Calculated properties

Calculations on Mg2SSe (P-4m2) (+3.6% biaxial strain in the (001) plane) with GW (G0W0 from PBEsol) yield a theoretical smallest direct gap of 4.044 eV.
With PBE0, we obtain for CdSn2O5 (Cmcm) (-4.5% biaxial strain parallel to (001)) a theoretical smallest direct gap of 3.233 eV.
With HSE06@PBE, we obtain for Pb4Mg4S7Se (Cm) a theoretical smallest direct gap of 2.248 eV.
With GW (G0W0 from PBEsol), we obtain for cristobalite-type boron phosphate (I-4) (ε_[100] = +1%, uniaxial) a theoretical smallest direct gap of 10.77 eV.
Calculations on Cd2SSe (R3m) with HSE06@PBE yield a theoretical smallest direct gap of 1.521 eV.
With GW (G0W0 from PBEsol), we obtain for MoSeTe (R3m) a theoretical smallest direct gap of 1.762 eV.
With GW (G0W0 from PBEsol), we obtain for Na3LiBr4 (P-43m) a theoretical smallest direct gap of 6.933 eV.
As measured, WMoS2Se2 (alloy, P63/mmc) has an optical gap of 1.74 eV (nanostructure, UV-Vis absorbance). With GW (G0W0 from PBE), we obtain for WMoS2Se2 (Cm) (ε_[010] = +0.8%, uniaxial) a theoretical smallest direct gap of 1.708 eV.
Calculations on AlB3N4 (Pm) (ε_[100] = +1%, uniaxial) with GW (G0W0 from PBEsol) yield a theoretical smallest direct gap of 4.841 eV.
With HSE06@PBE, we obtain for SnSiO4 (P2) (+2% biaxial strain in the (001) plane, other dimensions held) a theoretical smallest direct gap of 4.414 eV.
With PBE+D3(BJ), we obtain for AsPN2Cl4 (Cm) (+3% uniaxial strain along [010]) a theoretical smallest direct gap of 2.999 eV.
With TPSS, we obtain for Sr2AlTaO6 (strontium aluminum tantalate) (P4/mmm) a theoretical smallest direct gap of 1.810 eV.
With GGA-PBE, we obtain for SnSi11 (P-4m2) (+3% biaxial strain parallel to (001)) (remark: doubtful: the gap is so narrow that the bands may be crossed or inverted) a theoretical smallest direct gap of 0.059 eV.
With HSE, we obtain for Pb2F2ClBr (P4mm) (under uniaxial strain of +3% in the [100] direction, other dimensions fixed) a theoretical smallest direct gap of 4.041 eV.
With GW (G0W0 from PBEsol), we obtain for InAlPAs (Pmm2) (-4.5% biaxial strain parallel to (001)) a theoretical smallest direct gap of 1.819 eV.
With HSE, we obtain for Sr2HfPbO6 (Amm2) a theoretical smallest direct gap of 3.029 eV.